First-principles data

B3LYP predicts that tetragonal TlS in I4/mcm, No. 140 has a theoretical band gap of 2.16 eV. Measurements on it find a band gap of 0.9 eV. HSE06 gives chalcopyrite MgSiP2 in I-42d (on the r2SCAN structure) a theoretical band gap of 2.00 eV. In experiments on MgSiP2 (I-42d), the band gap is 2.34 eV (chalcopyrite, UV-vis-NIR transmittance). G0W0 from HSE06 gives Ba3Dy2P4S16 in Pbcn, No. 60 (at the r2SCAN geometry) (remark: 4f levels left out) a theoretical band gap of 4.35 eV. revPBE predicts that Sr2CdGe2OS6 in P-42_1m, No. 113 has a theoretical band gap of 2.26 eV. In experiments on it, the band gap is 3.62 eV (tetragonal). DD-r²SCANH with spin-orbit coupling predicts that frohbergite (FeTe2) (at the r2SCAN geometry) has a theoretical band gap of 0.75 eV. Experiment gives it a band gap of 0.35 eV (electrical transport). r2SCAN predicts that elpasolite Cs2NaFeCl6 has a theoretical band gap of 1.70 eV. Experimentally, Cs2NaFeCl6 (Fm-3m) has a band gap of 2.07 eV. PBE0 predicts that Tl6SI4 in P4/mnc, No. 128 (lattice parameters and atomic positions from r2SCAN+rVV10) has a theoretical band gap of 2.62 eV. As measured, it has a band gap of 2.04 eV (direct). rev-vdW-DF2 predicts that pyrite-type NiS2 in Pa-3 has a theoretical band gap of 0.00 eV. In the lab, it shows a band gap of 0.27 eV (vaesite, 300 K, approximate value). G0W0 from HSE06 gives NbBr5 in P-1, No. 2 (lattice parameters and atomic positions from r2SCAN+rVV10) a theoretical band gap of 3.24 eV. In experiments on NbBr5 (phase not stated), the band gap is 2.0 eV. r²SCAN0 predicts that Tl2Hg3Se4 in C2/c, No. 15 has a theoretical band gap of 2.84 eV. As measured, it has an optical gap of 1.57 eV (at an unstated temperature). r²SCAN0 gives Ag8SnSe6 in Pmn21 (on the r2SCAN structure) (remark: it relaxed far from the starting structure) a theoretical band gap of 1.71 eV. Experimentally, it has a band gap of 0.83 eV (optical absorption edge). mTASK gives KInS2 in C2/c, No. 15 (lattice parameters and atomic positions from r2SCAN+rVV10) a theoretical band gap of 4.26 eV.